Calculated properties

zinc-blende Si0.5Ge0.5(110) surface (F-43m, #216), 7.9 Å film, hydrogen-capped / HSE06 / theoretical minimum direct energy gap: 1.984 eV
zinc-blende Sn0.5Ge0.5(110) surface, 6.5 Å film, hydrogen-capped / PBE / theoretical minimum direct energy gap: 1.317 eV
trigonal ordered Sn0.5Si0.5C(11-20) surface (P3m1, #156), 6.7 Å film / PBE0@PBE / theoretical minimum direct energy gap: 2.204 eV
rhombohedral GeBiSbTe4 (R3m, #160) / HSEsol / theoretical minimum direct energy gap: 0.625 eV [measured: GeBiSbTe4 (trigonal, R-3m): band gap 0.2 eV]
AgLiS (Cmcm) / HSE06@PBE / theoretical minimum direct energy gap: 2.857 eV
SiO2, (110) thin film, about 12 Å thick / HSE06 / theoretical minimum direct energy gap: 5.817 eV
KBiS2 (R-3m), (11-20) surface, 10.2 Å film / PBE0@PBE / theoretical minimum direct energy gap: 2.493 eV [measured: bulk KBiS2 (alloy, Fm-3m): band gap 1.23 eV (diffuse reflectance)]
Al2O3, (0001) film, about 11 Å thick, with In for the outermost Al / r2SCAN / theoretical minimum direct energy gap: 2.536 eV
rhombohedral B4N3P (R-3m, #166), freestanding sheet, 1 layer / HSE06@PBE / theoretical minimum direct energy gap: 4.684 eV
CuInPI (R3m), (11-20) surface, 18.6 Å film / HSE06+D4 / theoretical minimum direct energy gap: 1.794 eV
β-BiF3(001) surface, 7.6 Å film / WC / theoretical minimum direct energy gap: 4.271 eV
chalcopyrite CdGeAs2(110) surface, 16.8 Å film / HSEsol / theoretical minimum direct energy gap: 1.121 eV [measured: bulk CdGeAs2 (chalcopyrite, I-42d): band gap 0.53 eV (298 K)]
epsilon-MoO3, freestanding sheet, 2 layers / PBE / theoretical minimum direct energy gap: 2.521 eV [measured: MoO3 (orthorhombic alpha-MoO3, Pnma): smallest direct gap 3.2 eV (nanostructure, diffuse reflectance spectroscopy)]
monoclinic InAlO3(010) surface (Cc, #9), 6.1 Å film / HSE06@PBE / theoretical minimum direct energy gap: 3.624 eV
SbBr3 (C2/m), sheet, 2 layers / HSE06@PBE / theoretical minimum direct energy gap: 3.126 eV
Cd2ZnS2Se (Imm2), (010) surface, 18.2 Å film / GLLB-SC / theoretical minimum direct energy gap: 2.566 eV